NaLuRuH6 (space group F-43m) by SevenNet-l3i5+D3(BJ) (machine-learned potential) → formation energy per atom -0.51 eV/atom
CuScSn (space group P63mc), on the lattice of CuTiSn by HSE06 (remark: without LO-TO splitting) → highest phonon wavenumber at q = 0 (without LO–TO splitting) 343 cm⁻¹
Al2NiSi (space group P63/mmc), on the lattice of Mg2NiSi by HSE06 → near-Fermi-level density of states (DOS, window half-width ≈ 0.2 eV) 0.505 states/eV per atom
NbSe2Br2 (space group C2/m) by HISS → theoretical Eg (direct) 2.267 eV
ScAgO2 (space group P63/mmc), at 4 GPa by evGW0@r2SCAN → theoretical band gap 3.95 eV [experimental value: ScAgO2 (R-3m) at ambient pressure: optical gap = 3.8 eV (powder, diffuse reflectance)]
Mg2Zn3Se3Te2 (space group R3m) by vdW-DF3-opt2 (remark: doubtful: it includes the strain energy of another functional's geometry) → formation energy per atom -0.74 eV/atom
Cs2ZnGeTe4 (space group I-42m), on the lattice of Cs2ZnSnTe4 by GW (G0W0@PBE) → theoretical band gap 1.87 eV
tungsten(VI) oxide (space group Pbcn) by CHGNet 0.3.0 (machine-learned potential) → cell volume per atom 14.5 A^3/atom [experimental value: WO3 (P21/c): volume = 13.22 Å³/atom (diffraction)]